Computed values

compound  symmetry  case  observed  theory  remark  result
LiMg3Rh2  P-3m1  -  -  DFT-r2SCAN  -  formation energy -0.40 eV/atom
Ti4SiN2(130) surface  Cmcm  -  -  DFT-r2SCAN  -  work function 3.83 eV
MgCdO2  R-3m  interstitial Mg  -  DFT-r2SCAN  -  voltage for one added Mg atom -1.55 V; volume that one added Mg atom takes up 24.3 Å³; change of the cell's net moment with one Mg atom added 0.00 μB
V6MnSi(312) surface  Pm-3  -  -  DFT-r2SCAN  -  surface energy 2.84 J/m2
1T-RhTe2(0001) surface  -  -  -  r2SCAN+D4  -  surface energy 0.38 J/m2
CuBC4N4  P-43m  -  -  r2SCAN, of the electrons alone, at long wavelengths  -  refractive index 1.767; birefringence 0.000
pyrochlore Cd2Sb2O7  -  -  -  DFT-HSE06  -  calculated least direct gap 2.38 eV; calculated band gap with spin-orbit coupling 2.24 eV
TiVCu2  P4/nmm  (001) surface  -  DFT-r2SCAN  -  work function 3.75 eV
Ba8La15TiO32(001) surface  C2/m  -  -  DFT-r2SCAN  may be polar  surface energy 0.70 J/m2
BaCuTeF  P4/nmm  -  -  DFT-r2SCAN  -  density 6.27 g/cm³; energy above competing phases -10 meV/atom; cohesive energy 4.40 eV/atom
Sr2AlNbO6  Fm-3m  -  -  DFT-r2SCAN  -  binding energy of a hydrogen-like donor 57.8 meV; orbital radius of a hydrogen-like donor 4.67 Å; static permittivity that screens a point charge 25.7
LiCu3TiTe4  P-43m  -  band gap = 1.34 eV (powder, diffuse reflectance)  DFT-HSE06  -  calculated band gap 1.74 eV
Al5O7(OH)  P63mc  (10-10)-oriented surface  -  DFT-r2SCAN  on (10−10), next to Al and O  barrier to splitting adsorbed H2 in r2SCAN 1.12 eV; barrier to splitting gaseous H2 in r2SCAN 1.059 eV; transition-state energy for splitting H2 in r2SCAN 1.06 eV
Na2AgSc3Se6  P-31m  -  -  r2SCAN+rVV10  -  volume 22.2 Å³/atom
CsAlO2  Fd-3m  -  -  G0W0 from r2SCAN  -  calculated band gap by G0W0 7.49 eV
Zn2GeSiN4  P21  -  -  r2SCAN+rVV10  no self-trapped carrier was found  hole self-trapping energy 0.00 eV
PbZn15Si8O32  P1  -  -  r2SCANh  -  calculated band gap 3.46 eV
Ta2Co(211) surface  I4/mcm  -  -  the study of adsorption in BEEF-vdW (on RPBE's structures)  -  spread of the adsorption energy of H over BEEF-vdW's ensemble 0.06 eV
AcHf2N3  Immm  (101) surface  -  DFT-r2SCAN  -  surface energy 1.45 J/m2
SmPd2Ga  Pnma  -  -  DFT-r2SCAN  -  bulk modulus 114 GPa
Lu3Pt4(4-3-11) surface  R-3  -  -  r2SCAN+rVV10  -  work function 3.88 eV
SrSc2Pt3  Pnma  (201) surface  -  DFT-r2SCAN  -  surface energy 1.01 J/m2
W3Ru5B2  P4/mbm  -  -  DFT-r2SCAN  -  elongation of the equilibrium shape 1.09; flatness of the equilibrium shape 1; share of the equilibrium shape on its main form of face 26 %; mean surface energy of the equilibrium shape 2.666 J/m²; formation energy of a 5 nm particle 0.162 eV per atom; sphericity of the equilibrium shape 0.96
MgZnO2  Pmc21  -  -  DFT-r2SCAN  -  bulk modulus 137 GPa
Y3Pt2Ga9(010) surface  Immm  -  -  DFT-r2SCAN  -  surface energy 1.18 J/m2
Bi3Te2Se2(201) surface  C2/m  -  -  r2SCAN+rVV10  -  surface energy 0.34 J/m2
In2Se2S  I41md  carriers: electrons  -  HSE06 with spin-orbit coupling where it matters, over all directions  -  mean electron effective mass 0.25 m_e
Zr2NiGa3(31-1) surface  Cm  -  -  DFT-r2SCAN  on the ZrNi side of (31−1), N next to Ni and Zr, H to Ni  barrier to splitting adsorbed NH3 in r2SCAN 0.87 eV; transition-state energy for splitting NH3 in r2SCAN -0.329 eV
chalcopyrite AgInS2  I-42d  -  band gap = 1.87 eV (chalcopyrite, direct)  r2SCAN with spin-orbit coupling  -  band gap with spin-orbit coupling in r2SCAN 0.81 eV
2H-MoSe2  -  -  band gap = 1.1 eV (2H, indirect, bulk)  DFT-HSE06  -  calculated band gap 1.39 eV
La4P2I3  P-3m1  -  -  r2SCAN+D4  -  barrier to sliding 0.91 meV/Å²; barrier to sliding, at the harder gap if there are two 0.91 meV/Å²
Sr2Cu6As5(107) surface  I4/mmm  -  -  DFT-r2SCAN  -  work function 4.04 eV